Computed values

Task: estimate the PBEsol result for SnO2 (C2) (remark: doubtful).
Answer: orientationally averaged effective hole mass (harmonic average) 6.155 m_0

Task: estimate the rev-vdW-DF2 result for Na4H3F (Pm-3m).
Answer: electron effective mass 0.42 m_0

Task: estimate the PBE result for ordered Mo0.5W0.5N (P-3m1) (under uniaxial strain of -2.4% in the [0001] direction).
Answer: volume 10.1 Å³/atom

In the lab, unstrained TiH2 (Fm-3m) shows a volume of 7.25 Å³/atom (diffraction).
Task: estimate the PBE result for δ-TiH2 (Fm-3m) (-0.75% biaxial strain in the (110) plane).
Answer: volume 7.2 Å³/atom